{"formula": "Ta5CoRu5Pt", "sg": "Imm2, orthorhombic", "xc": "SevenNet-l3i5 (machine-learned potential)", "bulk modulus [GPa]": 251}
{"formula": "BeHg3S4", "sg": "P-43m, cubic", "xc": "rMGGAC", "hole mass (harmonic mean over directions) [m_e]": 0.953, "median energy of the optical transitions [eV]": 6.052}
{"formula": "La2CoAg", "sg": "P4/mmm, tetragonal", "xc": "PET-OMat-S (machine-learned potential)", "remark": "without LO-TO splitting", "top optical phonon [cm-1]": 130}
{"formula": "CsYCdSe3", "sg": "Cmcm, orthorhombic", "xc": "GGA-PBEsol", "density [g/cm³]": 5.173, "mean distance to the nearest neighbour [Å]": 2.812, "lattice constant a [Å]": 4.217, "lattice constant b [Å]": 15.85, "lattice constant c [Å]": 10.97, "mean distance from the Y site to its 6 nearest neighbours [Å]": 2.892, "measured": "density = 5.114 g/cm³ (orthorhombic, 153 K, calculated from X-ray cell), a = 4.239, b = 15.819, c = 11.064 Å (153 K, diffraction, on the paper's own axes)"}